Computed values

Ti5VAlC3 (space group R3m), -0.5% uniaxial strain along [0001]; DFT (PBEsol); volume 12.6 Å³/atom
BaSrZr3O8 (space group Cm); r2SCAN+rVV10; volume 15.8 Å³/atom
YS (space group P63/mmc), started as wurtzite; DFT (PBEsol); volume 24.8 Å³/atom [lab value: YS (Fm-3m): volume = 20.65 Å³/atom (diffraction)]
Hf2B3 (space group Cmcm); PET-OMat-S (machine-learned potential); volume 11.1 Å³/atom
Pb3CdSeTe3 (space group Cm), +2% biaxial strain in the (001) plane; DFT (r2SCAN); volume 32.9 Å³/atom
CaH2 (space group Fm-3m), started as fluorite; DFT (r2SCAN); volume 13.3 Å³/atom [lab value: CaH2 (Pnma): volume = 12.25 Å³/atom (150 K, diffraction)]
CaNiSi3 (space group Cmmm); DFT (PBEsol); volume 16.4 Å³/atom
Mg2Ge2Se3Te3 (space group Cm); rev-vdW-DF2; volume 26.8 Å³/atom
ZrRhPdCo (space group Pmmm); OFR2; volume 14.6 Å³/atom
IrCoAl2 (space group P4/mmm); PET-OMat-S (machine-learned potential); volume 12.7 Å³/atom
Ag2UF6 (space group P-62m); PBEsol+U; volume 13.8 Å³/atom
TiTaCu5Pt (space group Pmm2); DFT (r2SCAN); volume 13.6 Å³/atom
Zr3Co3Zn2Hg (space group Amm2), Amm2 order with 33% unlike pairs; MACE-MPA-0 (machine-learned potential); volume 16.3 Å³/atom
C11H24Cl6Al2Te2 (space group P-1); r2SCAN+D3(BJ); volume 13.0 Å³/atom
Ga2S2Te (space group I4_1md), -1% biaxial strain in the (110) plane; hybrid DFT (HSE06); volume 25.8 Å³/atom
Ga5Al3Te3Se5 (space group P3m1), at 2 GPa; rev-vdW-DF2; volume 25.6 Å³/atom
Mg4SeSTe2 (space group Ama2); DFT (PBEsol); volume 28.5 Å³/atom
NaBa2O6At (space group Fm-3m), -1.2% uniaxial strain along [001]; DFT (r2SCAN); volume 15.2 Å³/atom
In4N2PAs (space group Pmm2), at 1.5 GPa; DFT (r2SCAN); volume 20.5 Å³/atom
FeAlO4 (space group I4_1md); DFT (r2SCAN); volume 8.9 Å³/atom
Fe11Si (space group Cmmm), at 6 GPa; DFT (r2SCAN); volume 11.2 Å³/atom
Mo2CdC (space group R3m); DFT (PBEsol); volume 14.1 Å³/atom
thiourea (space group P2_1/c); r2SCAN+D4; volume 11.6 Å³/atom [lab value: volume = 11.88 Å³/atom (diffraction)]
PtPdNi2SiGe3 (space group Pm); SevenNet-l3i5 (machine-learned potential); volume 14.9 Å³/atom